B2NP (Pmn21), -0.75% uniaxial strain along [010] / r²SCAN / calculated band gap E_g: 0.73 eV
2H-AlCuO2 / r²SCAN / cell length a: 2.845 Å / lattice parameter c: 11.29 Å / density: 5.140 g/cm³ / mean distance to the closest neighbouring atom: 1.872 Å [measured: a = 2.863, c = 11.314 Å (delafossite, 2H); AlCuO2 (delafossite, R-3m): density = 5.06 g/cm³]
AlInMg (Imma) / GGA-PBEsol / Drude ħω_p (rms average over x, y and z): 7.690 eV / ρ_0λ averaged over transport directions: 9.661 10⁻¹⁶ Ω m²
LuCsO2 (P63/mmc), on the lattice of RbLuO2 / r²SCAN (remark: without LO-TO splitting) / highest optical phonon frequency at Γ: 527 cm⁻¹
Al2Ga2P3Sb (R3m) / MACE-MPA-0 (machine-learned potential) / lowest optical-branch frequency at the BZ center (negative for an imaginary mode): 50.72 cm⁻¹
CuYP2 (I-4m2) / LDA / DOS near E_F (about ±0.2 eV): 0.280 states/eV per atom / Fermi-surface average of v_F: 4.548 10⁵ m/s
Ge2N2O (Cmc21), +1% uniaxial strain along [010] / GGA-PBEsol / calculated smallest valence-to-conduction band gap at the same k-point: 2.875 eV
NiMoAlTi (Cmm2) / HSE (remark: doubtful: the cell and its end members may not have kept one structure) / mixing enthalpy with respect to P4/mmm Ti2MoNi and P4/mmm Al2MoNi: 7.463 meV per atom
HfSe2BrCl (P1) / LDA / volume per atom: 24.5 Å³ per atom
1T-PtTe2 / LDA / volume per atom: 23.9 Å³ per atom [measured: volume = 24.43 Å³/atom (diffraction)]
Al2TiSr3O9 (P-3m1) / HSE / DOS near E_F (about ±0.4 eV): 0.398 states/eV per atom / VRH shear modulus G: 98.68 GPa / polycrystalline Young's modulus (Hill): 248.9 GPa / c11: 308.4 GPa / c12: 111.3 GPa / c13: 101.5 GPa
Y2TeSe (R3m) / HSE12s / volume per atom: 26.2 Å³ per atom
In3Ga3As4Sb2 (P3m1) / PET-MAD-S 1.6 (machine-learned potential) / lowest optical-branch frequency at the BZ center (negative for an imaginary mode): 27.63 cm⁻¹ / average κ_L at room temperature: 9.686 W/(m K) / κ_L (⊥ c, 300 K): 10.82 W/(m K) / lattice thermal conductivity parallel to c (300 K): 7.423 W/(m K) / mean phonon thermal conductivity κ_ph at room temperature, excluding phonon-isotope scattering: 9.759 W/(m K)
AlCdSbSe (R3m) / PET-OMAD-S (machine-learned potential) / volume per atom: 28.5 Å³ per atom
In3P2As (P-4m2) / AM05 (remark: doubtful: the gap is so narrow that the bands may be inverted) / harmonic average of the effective mass of holes over crystal directions: 0.054 m0
LuIn2GaN4 (P3m1) / GGA-PBEsol (remark: without LO-TO splitting) / highest optical phonon frequency at Γ: 648 cm⁻¹
VSiC2 (R3m) / PET-MAD-S 1.6 (machine-learned potential) (remark: without LO-TO splitting) / highest optical phonon frequency at Γ: 771 cm⁻¹
PdSr2Se (R-3m) / PET-OMat-S (machine-learned potential) (remark: without LO-TO splitting) / highest optical phonon frequency at Γ: 150 cm⁻¹
GaIn3 (I4/mmm) / r²SCAN / density: 7.102 g/cm³ / mean distance to the closest neighbouring atom: 3.141 Å / cell length a: 4.442 Å / lattice parameter c: 9.816 Å / mean distance between the gallium site and the 12 closest atoms: 3.253 Å
Al4Co6NbTa (I4/mmm), -1.5% biaxial strain in the (001) plane / mBEEF / DOS near E_F (about ±0.4 eV): 0.451 states/eV per atom
Ba7SrO8 (P-6m2) / LAK / electron band mass: 0.60 m0
Cd4HgS5 (R3m) / GGA-PBEsol / E_f: -0.55 eV/atom
Ca4H6BrCl (C2/m) / GGA-PBEsol (remark: doubtful: it relaxed to a cell whose proportions differ from the given one's by over 8%) / harmonic average of the effective mass of holes over crystal directions: 0.199 m0 / VRH shear modulus G: 30.69 GPa / polycrystalline Young's modulus (Hill): 75.57 GPa / highest zone-center phonon frequency of the computed cell: 1123 cm⁻¹ / mixing enthalpy with respect to P-3m1 Ca2H3Br and P-3m1 Ca2H3Cl: 2.819 meV per atom / Poisson's ratio ν_H in the Hill approximation: 0.231
Y2Cl2IBr3 (P1) / rVV10 / VRH shear modulus G: 5.45 GPa / polycrystalline Young's modulus (Hill): 14.16 GPa / highest zone-center phonon frequency of the computed cell: 251.9 cm⁻¹ / mixing enthalpy with respect to C2/m YClBr2 and C2/m YClI2: 2.705 meV per atom / Poisson's ratio ν_H in the Hill approximation: 0.298
CuAuCdSiTe4 (I-4) / r²SCAN / E_f: -0.19 eV/atom
ZrSe2 (R-3m), -0.75% biaxial strain in the (0001) plane / rev-vdW-DF2 (remark: doubtful: the gap is so narrow that the bands may be crossed or inverted) / calculated band gap E_g: 0.05 eV [measured: unstrained ZrSe2 (P-3m1): band gap = 1.18 eV]
In2AlGaSe4 (I-42m) / PET-MAD-S 1.6 (machine-learned potential) / E_f: -0.69 eV/atom
CaSr3S3O (P4/mmm) / SG4 / bulk modulus B_0: 58 GPa
AgCuB2S4 (I-4), -1.2% biaxial strain in the (100) plane / r2SCAN+D4 / calculated smallest valence-to-conduction band gap at the same k-point: 2.190 eV
AlHfZr6 (P-6m2) / r²SCAN / E_f: -0.12 eV/atom
Mo4WNb (Cmmm) / GGA-PBEsol / Debye characteristic temperature from elastic data: 428.9 K
Zn7MgSSe7 (P3m1) / GGA-PBEsol / volume per atom: 22.4 Å³ per atom